Crystal	Symmetry	Functional	Volume [Å³ per atom]	lab value
Li6SrIn	R-3m	DFT-r2SCAN	24.7	-
PbAl2O4	Ama2	DFT-r2SCAN	14.2	volume 14.14 Å³/atom (diffraction)